Computed values

Formula; Space group; System; Method; Remark; Result; experiment
rhombohedral B3AlPSb3; R3m; -; r2SCAN; -; average volume per atom 18.8 Å3/atom; -
monoclinic As2Se3; C2/m; ε_[100] = +1.5%, uniaxial; PET-OMat-S+D3(BJ) (machine-learned potential); -; lowest optical phonon frequency at Γ (imaginary shown as negative) 54.56 cm-1; -
InSnSb2; Cmmm; -; HSE06; -; E_form 0.06 eV per atom; -
orthorhombic Sc4BiSb3 (scandium bismuth antimonide); Cmmm; -; MACE-MPA-0 (machine-learned potential); -; average volume per atom 26.0 Å3/atom; -
tetragonal intermetallic NbPt3; P4/mmm; -; PET-OMAD-S (machine-learned potential); -; compression modulus 255 GPa; -
K4Pb2S2TeSe; Pm; -; PBEsol; -; static dielectric constant κ 10.1; -
cubic MgY3N (magnesium yttrium nitride); Pm-3m; (001) biaxial strain, ε = -3%; optB86b-vdW; doubtful: the average over energy may be far from the value at the Fermi level itself, and can even change the other way; density of states N(E) averaged over approximately EF ± 0.2 eV 0.985 states/eV per atom; -
CsKAsH; P3m1; -; HSE06; doubtful: two programs disagree under PBEsol; c-axis lattice parameter 4.977 angstrom; -
triclinic Sr6Al4As5P3; P1; -; MACE-MPA-0 (machine-learned potential); -; "shear modulus (VRH average) 27.23 GPa; Hill Young's modulus EH 68.93 GPa; frequency of the highest optical mode at Γ in the computed cell 369.4 cm-1; mixing energy relative to Sr3Al2P4 and Sr3Al2As4 in the C2/c structure 1.730 meV/atom; Poisson's ratio (Voigt–Reuss–Hill average) 0.266; polycrystalline longitudinal sound velocity 4.708 km/s"; -
tetragonal Ag2ZnAsS4; I-42m; in the unit cell of Cu2ZnAsS4; HSE06; -; density of states N(E) averaged over approximately EF ± 0.2 eV 0.248 states/eV per atom; -
Ba2Y2O5; C2/m; -4.5% uniaxial strain along [100], other dimensions held; r2SCAN; -; "average nearest-neighbor distance 2.317 angstrom; min. Ba–1NN distance 2.592 angstrom; longest Ba bond length in the first coordination shell 2.889 angstrom"; -
orthorhombic intermetallic SrAg2GaIn; Imm2; -; PBEsol; without LO-TO splitting; top zone-centre optical mode 194 cm-1; -
tetragonal BeZn3S4 (beryllium zinc sulfide); I-42m; -; HLE17; -; electron effective mass m* 0.28 m₀; -
tetragonal Au2HgPbTe4 (gold mercury lead telluride); I-42m; -; PBEsol; -; "density of states N(E) averaged over approximately EF ± 0.2 eV 0.368 states/eV per atom; shear modulus (VRH average) 11.33 GPa; Hill Young's modulus EH 31.53 GPa; elastic stiffness coefficient c11 58.08 GPa; elastic stiffness coefficient c12 44.76 GPa; elastic stiffness coefficient c13 43.95 GPa"; -
orthorhombic SrAl2Te2Se2; Pnc2; -; PBEsol; -; "density ρ 4.541 g/cm^3; average nearest-neighbor distance 2.597 angstrom; lattice parameter a 6.392 angstrom; b 7.997 angstrom; c-axis lattice parameter 7.936 angstrom; average nearest-neighbor distance around Te (CN = 2) 2.624 angstrom"; -
monoclinic NaNb3O8 (sodium niobium oxide); C2/c; -; r2SCAN; -; frequency of the highest optical mode at Γ in the computed cell 897.0 cm-1; -
tetragonal BeZnCd2Se4 (beryllium zinc cadmium selenide); P-42m; -; r2SCAN+D4; -; electron effective mass m* 0.15 m₀; -
monoclinic Cd3In2GaP3Se3; Cm; (010) biaxial strain, ε = +1.6%; HSE06; -; "longest P bond length in the first coordination shell 2.598 angstrom; (010) out-of-plane strain -1.138 %"; -
tetragonal intermetallic WMo2; P4/mmm; -; MS2; -; average volume per atom 15.6 Å3/atom; -
tetragonal intermetallic WPd3; I4/mmm; -; r2SCAN; -; "density of states N(E) averaged over approximately EF ± 0.2 eV 0.616 states/eV per atom; average Fermi velocity 4.181 10⁵ m/s; isotropically averaged Drude plasma energy 4.796 eV; unscreened plasma energy in the basal plane 5.521 eV; bare c-axis plasma frequency ωp,c 2.835 eV; ρ0λ averaged over transport directions 10.30 10⁻¹⁶ Ω m²"; -
tetragonal In5NSb4; I-4; -; PBEsol; -; "shear modulus (VRH average) 22.42 GPa; Hill Young's modulus EH 58.88 GPa; elastic stiffness coefficient c11 77.00 GPa; elastic stiffness coefficient c12 36.56 GPa; elastic stiffness coefficient c13 43.26 GPa; elastic stiffness coefficient c33 72.99 GPa"; -
tetragonal AuScTe2 (gold scandium telluride); I-42d; -; r2SCAN; -; average volume per atom 33.1 Å3/atom; -
monoclinic Sr2ZnPAs; P2_1/m; -; r2SCAN; -; electron effective mass m* 0.57 m₀; -
orthorhombic intermetallic PdNi2; Fmmm; -; PET-OMat-S (machine-learned potential); -; average volume per atom 12.4 Å3/atom; -
trigonal Cs3NaMoWO8; P3m1; (0001) biaxial strain, ε = -0.5%; r2SCAN; -; "lowest optical phonon frequency at Γ (imaginary shown as negative) 36.52 cm-1; orientationally averaged electronic relative permittivity εr,∞ 2.739; directionally averaged long-wavelength refractive index 1.655; signed birefringence (nε − nω) 0.031"; -
trigonal Se; P3121; -; LDA; doubtful: it relaxed to a cell whose proportions differ from the given one's by over 8%; theoretical smallest direct gap 0.213 eV; smallest direct gap 1.95 eV (at an unstated temperature)
Zr4CuAg; P4/mmm; -; optB86b-vdW; doubtful: it includes the strain energy of another functional's geometry; E_form -0.13 eV per atom; -
tetragonal CsZn4P2As; P4/mmm; -; PBEsol; -; average volume per atom 21.3 Å3/atom; -
TiMoGe2; Imm2; -; r2SCAN+D3(BJ)-ATM; -; "density of states N(E) averaged over approximately EF ± 0.2 eV 0.637 states/eV per atom; average Fermi velocity 4.084 10⁵ m/s"; -
cubic InTe (indium telluride); Fm-3m; (111) biaxial strain, ε = +2.4%; HSE06; doubtful: the k-mesh, or the interpolation on it, may be too coarse; "density of states N(E) averaged over approximately EF ± 0.2 eV 0.447 states/eV per atom; average Fermi velocity 9.809 10⁵ m/s; mean biaxial stress (tension positive) 0.974 GPa"; -
L12 Ni3Co; Pm-3m; +2.4% biaxial strain in the (001) plane; SOGGA; without LO-TO splitting; top zone-centre optical mode 293 cm-1; -
alpha-GeSe; Pnma; (001) biaxial strain, ε = -1.5%; rVV10; -; "ΔE vs. the undeformed cell 1.364 meV/atom; mean biaxial stress (tension positive) -0.596 GPa"; -